DFT results

## In₃Al₄P₆As [Cm], V_In⁰ (site 2 of 3), supercell size: 42 atoms, reference: pure elements
r2SCAN+D4 results
E_form: 4.65 eV

## Co₃Pd₂ [P-6m2]
HSE03 results
electronic density of states near the Fermi level (within about 0.4 eV): 0.518 states/eV per atom
DOS spin polarization near E_F: -54.13 %
maximum site-projected spin moment: 2.296 μ_B

## 211 MAX phase Nb₂AlC, Ca_Nb, 25% Ca doping
HSE06 hybrid DFT results
electronic density of states near the Fermi level (within about 0.4 eV): 0.413 states/eV per atom

## LaOAt, freestanding sheet
DFT (PBEsol) results
electron affinity: 2.93 eV

## Nb2Fe3Si [P63/mmc], Mn substituting for Fe, 1 in 18
DFT (PBEsol) results
remark: doubtful
lattice parameter a: 4.777 Å
c-axis length: 7.760 Å
mean dopant–neighbour distance over the 6 closest atoms: 2.401 Å
relative variation of the volume per atom: 0.115 %

## Sr₂GeTe₄ [Ama2], P_Te (site 3 of 3), 1 out of 16
r2SCAN meta-GGA results
ΔE_sub: 2.04 eV

## GdAlO3 perovskite [Pnma]
HSE06 hybrid DFT results
maximum site-projected spin moment: 6.934 μ_B
experimental value: ordered moment = 6.1 μB (for Gd, below 0.83 of the Néel temperature, neutron diffraction)

## CaAg₂Se₂ [P-3m1]
DFT-LDA results
hole effective mass (harmonic mean over directions): 0.156 m0

## Nb₃Ru₅B₂ [P4/mbm]
DFT (PBEsol) results
electronic density of states near the Fermi level (within about 0.4 eV): 0.314 states/eV per atom

## black orthorhombic CsPbI₃
HSE06 hybrid DFT results
volume: 47.5 Å³/atom
experimental value: volume = 47.46 Å³/atom (295 K, diffraction)

## W2Au10Zn3Pd [Amm2]
TM results
remark: doubtful: it includes the strain energy of another functional's geometry
WAu₅Pd₂–WAu₅Zn₂ mixing energy (Fmmm endmembers as reference): -21.64 meV/atom

## (101)-oriented Hf₂MoSi₂ surface [P4/mbm], slab thickness = 11.4 Å
TM results
electronic density of states near the Fermi level (within about 0.2 eV): 0.503 states/eV per atom

## Zr₂TiGaC [Cmcm]
TM results
remark: doubtful: it includes the strain energy of another functional's geometry
Ti₃GaC–Zr₃GaC mixing energy (Cmcm endmembers as reference): 46.51 meV/atom

## (11-20)-oriented InAlPSb surface [R3m], slab thickness = 8.4 Å
DFT-LDA results
electron affinity: 4.14 eV

## MoVS₄ [Cm], freestanding sheet, 2-layer slab
DFT-LDA results
electronic density of states near the Fermi level (within about 0.2 eV): 0.536 states/eV per atom

## Ca₂VO₄ [Pbam]
DFT (PBEsol) results
E_form: -2.82 eV per atom